Computed values

Crystal; Space group; System; Method; Remark; Highest optical phonon frequency at Γ [cm^-1]; lab value
tetragonal BaTiO3; P4mm; +3% biaxial strain in the (100) plane, other dimensions held; LDA; without LO-TO splitting; 539; unstrained BaTiO3 (P4mm): highest zone-centre phonon 519 cm⁻¹ (polycrystal, Raman)